First-principles data

Task: estimate the HSE06 result for the (100) surface of ZrNi5B2 (space group Immm) (6.7 Å film).
Answer: work function φ 4.34 eV

Q: What does r²SCAN give for the (110) surface of MnNi2Al3 (space group P4/mmm) (5.9 Å film) (remark: doubtful: it includes the strain energy of another functional's geometry)?
A: The γ<sub>surf</sub> is 1.75 J/m2.

Task: estimate the r²SCAN result for a N substitutional on O (N<sub>O</sub>) in cubic Ra<sub>2</sub>ScPtO<sub>6</sub> (space group No. 225) (site fraction 1/24).
Answer: lattice constant a 8.266 angstrom, average distance from the dopant site to its 2 nearest neighbors 2.063 angstrom and relative change in volume per atom 0.226 %

Q: What does PBEsol give for the orthorhombic ScTiIr(001) surface (space group No. 62) (7.7 Å slab)?
A: The calculated energy band gap is 0.00 eV.

Q: What does SCAN0 give for a Bi substitutional on Cu (Bi<sub>Cu</sub>) in CuAu-type copper indium sulfide (site fraction 1/8)?
A: The calculated widest DOS gap near the Fermi level E<sub>F</sub> is 1.535 eV and the calculated energy of the lowest unoccupied state relative to the highest occupied state is 1.535 eV.
In experiments on undoped CuInS2 (I-42d), the band gap is 1.39 eV (powder, diffuse reflectance).

Q: What does optB88-vdW give for the neutral La self-interstitial (La<sub>i</sub>) in hexagonal La<sub>2</sub>PdAs<sub>2</sub> (space group No. 194) (simulation box of 30 atoms)?
A: The DOS near E<sub>F</sub> (about ±0.4 eV) is 0.324 states/eV per atom.

Task: estimate the HISS result for a film, in (10-10) orientation, of Y<sub>3</sub>NiIn<sub>5</sub> (thickness ≈ 13 Å, indices referred to the ordered cell).
Answer: DOS near E<sub>F</sub> (about ±0.2 eV) 0.360 states/eV per atom

Task: estimate the HSEsol result for a neutral Sb vacancy (V<sub>Sb</sub>) in hexagonal LaPtSb (space group No. 186) (simulation box of 24 atoms).
Answer: DOS near E<sub>F</sub> (about ±0.4 eV) 0.211 states/eV per atom

Q: What does SCAN give for the monoclinic KO<sub>3</sub>I(010) surface (space group No. 11) (12.7 Å slab) (remark: doubtful: it includes the strain energy of another functional's geometry)?
A: The γ<sub>surf</sub> is 0.20 J/m2.

Q: What does HSE06 give for neutral In on the Al site (In<sub>Al</sub>) (site 2 of 4) in tetragonal InAl<sub>3</sub>P<sub>4</sub> (space group No. 115) (32-atom supercell, referenced to the pure elements)?
A: The E<sub>form</sub> is 0.91 eV.

Task: estimate the r²SCAN result for a neutral Pt interstitial in TiPt3Si6 (space group P3m1) (30-atom cell).
Answer: DOS near E<sub>F</sub> (about ±0.4 eV) 0.322 states/eV per atom

Task: estimate the r²SCAN result for a Ni substitutional on Pd (Ni<sub>Pd</sub>) in tetragonal LaYPd<sub>2</sub> (space group No. 123) (site fraction 1/16).
Answer: substitution energy 1.23 eV

Task: estimate the rVV10 result for a sheet of Ga2S2Te (space group R-3m) (1 layer).
Answer: formation energy from the elements -0.37 eV/atom

Q: What does r²SCAN give for a Fe substitutional on Si (Fe<sub>Si</sub>) in hexagonal silicon dioxide (space group No. 182) (site fraction 1/12)?
A: The lattice constant a is 5.050 angstrom, the lattice constant c is 8.671 angstrom, the average distance from the dopant site to its 4 nearest neighbors is 1.784 angstrom and the relative change in volume per atom is 1.289 %.

Task: estimate the r²SCAN result for the (010) surface of In4AsSb3 (space group C2/m) (8.3 Å film).
Answer: γ<sub>surf</sub> 0.44 J/m2

Task: estimate the HSE06 result for the (110) surface of ZrPbO4 (space group I41md) (7.4 Å film).
Answer: calculated energy band gap 2.67 eV

Task: estimate the LDA result for Se substituting for O in Sn2OF5 (space group C2/m) (1 in 4) (remark: doubtful: it includes the strain energy of another functional's geometry).
Answer: substitution energy 3.77 eV

Q: What does r2SCAN+D3(BJ)-ATM give for a W substitutional on In (W<sub>In</sub>) in hexagonal yttrium indium oxide (space group No. 185) (site fraction 1/6)?
A: The net spin magnetization integrated over the cell is 1 μ_B and the highest spin magnetic moment among all atomic sites is 0.450 μ_B.

Task: estimate the r²SCAN result for triclinic Zn<sub>4</sub>As<sub>5</sub>P<sub>3</sub> (space group No. 1).
Answer: avg. distance from As to its 4 NNs 2.410 angstrom

Task: estimate the PET-OMat-S (machine-learned potential) result for orthorhombic Sc<sub>5</sub>As<sub>3</sub>Se<sub>3</sub> (space group No. 25).
Answer: modulus of rigidity (Hill average) 4.87 GPa, Young's modulus E in the Hill approximation 13.70 GPa, maximum phonon frequency at Γ (simulation cell) 312.2 1/cm, Poisson's ratio (Voigt–Reuss–Hill average) 0.407, longitudinal acoustic velocity (polycrystalline average) 3.019 km/s and transverse elastic wave velocity in the polycrystal 1.194 km/s

Q: What does PBEsol give for the cubic iron(111) surface (space group No. 225) (11.8 Å slab) (remark: doubtful)?
A: The work function φ is 5.29 eV.
As measured, Fe (bcc, Im-3m) has a work function of 4.81 eV (single crystal, (111) face, photoemission).

Q: What does r²SCAN give for monoclinic HfZr<sub>7</sub>S<sub>4</sub> (space group No. 8)?
A: The E<sub>mix</sub> (ref. Hf<sub>2</sub>S and Zr<sub>2</sub>S, both P63/mmc) is 0.420 meV per atom.

Q: What does r²SCAN give for a neutral Ca vacancy (V<sub>Ca</sub>) (site 2 of 3) in monoclinic Ca<sub>5</sub>As<sub>4</sub>P<sub>4</sub> (space group No. 12) (simulation box of 26 atoms)?
A: The mean outward displacement of first-shell atoms from the defect site is -0.012 angstrom and the maximum change in position of a host atom is 0.151 angstrom.

Q: What does r²SCAN give for hexagonal SrAuAs (space group No. 187)?
A: The DOS near E<sub>F</sub> (about ±0.2 eV) is 0.052 states/eV per atom.

Q: What does HISS give for rhombohedral zinc(II) selenide (space group No. 160)?
A: The calculated direct band gap is 2.801 eV.
In the lab, ZnSe (F-43m) shows a band gap of 2.8 eV (bulk).

Task: estimate the PBEsol result for CaLa6Te8 (space group I4/mmm) (remark: doubtful).
Answer: DOS near E<sub>F</sub> (about ±0.4 eV) 0.462 states/eV per atom

Q: What does r²SCAN give for the monoclinic Sc<sub>2</sub>Mo<sub>2</sub>C<sub>3</sub>(001) surface (space group No. 12) (5.2 Å slab)?
A: The mean nearest-neighbour (NN) spacing is 2.094 angstrom, the height difference between the highest and lowest nuclei in the film is 3.235 angstrom and the shortest interatomic distance is 1.965 angstrom.

Task: estimate the r²SCAN result for Sc5Bi4Te (space group I4/m).
Answer: formation energy from the elements -0.96 eV/atom

Task: estimate the r²SCAN result for neutral Ca on the Au site (Ca<sub>Au</sub>) (next to 12 Au) in cubic CaAu<sub>7</sub> (space group No. 225) (simulation box of 32 atoms).
Answer: DOS near E<sub>F</sub> (about ±0.4 eV) 0.320 states/eV per atom

Q: What does Stillinger-Weber (force field) give for orthorhombic Hg<sub>3</sub>Cd<sub>3</sub>Se<sub>2</sub>Te<sub>4</sub> (space group No. 25)?
A: The volume is 31.7 Å³ per atom.

Q: What does r²SCAN give for the (110) surface of anatase TiO2 (space group I41/amd) (4.0 Å film)?
A: The mean nearest-neighbour (NN) spacing is 1.829 angstrom, the height difference between the highest and lowest nuclei in the film is 2.804 angstrom and the shortest interatomic distance is 1.792 angstrom.

Q: What does r²SCAN give for rhombohedral MgFe<sub>6</sub>Ge<sub>4</sub> (space group No. 166) (remark: doubtful)?
A: The volume is 13.7 Å³ per atom.